Computed values

Calculations on beta-carborundum (under an applied pressure of 15 GPa) with Tersoff (force field) (remark: without LO-TO splitting) yield an ω_max(Γ) of 1057 cm⁻¹. In the lab, SiC (3C (zinc blende), F-43m) at ambient pressure shows a highest zone-centre phonon of 797.5 cm⁻¹ (292 K, FTIR reflectance).